How well do first-principles methods describe LuPS4 (P21/c)?

### Volume
| source | value | notes |
|---|---|---|
| r2SCAN+rVV10 | 22.9 Å³/atom | calculated |
| lab | 22.95 Å³/atom | diffraction |